Calculated properties

DD-PBE0+SOC gives kesterite copper zinc germanium sulfide (space group I$\bar{4}$) a calculated electronic band gap of 1.7 eV. As measured, Cu2ZnGeS4 (I-4) has a band gap of 2.25 eV (single crystal, spectroscopic ellipsometry at room temperature).
HSE06 predicts that D03 triiron silicide has a calculated electronic band gap of 0.0 eV. When it is measured, the band gap is 0 eV (metallic, no gap).
PBEsol+D3 predicts that LaFI2 (space group P63/mmc) has a calculated electronic band gap of 2.6 eV.
GW (G0W0@HSE06) gives CuSeO3 (space group P-1) (at 8 GPa) (remark: not the ground state) a calculated electronic band gap of 4.3 eV. In the lab, CuSeO3 (phase not stated) at ambient pressure shows a band gap of 3.9 eV.
HSE06 predicts that BaPtZnIn (space group R3m) has a calculated electronic band gap of 0.0 eV.
HSE03 predicts that trigonal SrMgCu$_2$Zn$_2$ (space group P$\bar{3}$m1) has a calculated electronic band gap of 0.0 eV.
HSE06 gives In2AsN (space group P4/mmm) (at 4 GPa) a calculated electronic band gap of 0.0 eV.
PBEsol predicts that monoclinic titanium disulfide (TiS$_2$) (space group P2$_1$/c) has a calculated electronic band gap of 0.0 eV. When TiS2 (P-3m1) is measured, the band gap is 0.3 eV (give or take 0.1, an indirect gap, at an unstated temperature, by angle-resolved photoemission, on a nearly stoichiometric sample).
HISS gives La2CoNiO6 (space group R-3) (+1.2% shear strain between [11-20] and [1-100]) (remark: doubtful: the k-points may have missed a band edge, or a crossing of bands) a calculated electronic band gap of 2.4 eV.
TASK gives tetragonal silver aluminum selenide (AgAlSe$_2$) (space group P$\bar{4}$m2) a calculated electronic band gap of 2.4 eV. As measured, AgAlSe2 (I-42d) has a band gap of 2.55 eV.
HSE06 gives tetragonal CuAgCoBr$_4$ (space group I$\bar{4}$) (-1.5% axial strain in the [110] direction) a calculated electronic band gap of 3.1 eV.
HISS+SOC gives Na2LiInI4 (space group I4/mmm) a calculated electronic band gap of 2.2 eV.
PBEsol predicts that trigonal Mg$_3$HgZn$_2$Te$_6$ (space group P3m1) has a calculated electronic band gap of 0.7 eV.
PBEsol predicts that orthorhombic ordered PbHf$_{0.5}$Ti$_{0.5}$O$_3$ (space group Imm2) (at a pressure of 12 GPa) has a calculated electronic band gap of 1.3 eV.
HSE06 predicts that InGa2Al2P5 (space group R3m) has a calculated electronic band gap of 1.9 eV.
RS-DDH predicts that chalcopyrite copper gallium telluride (-0.75% axial strain in the [001] direction) has a calculated electronic band gap of 1.0 eV. In the lab, unstrained CuGaTe2 (chalcopyrite, I-42d) shows a band gap of 1.2 eV (300 K).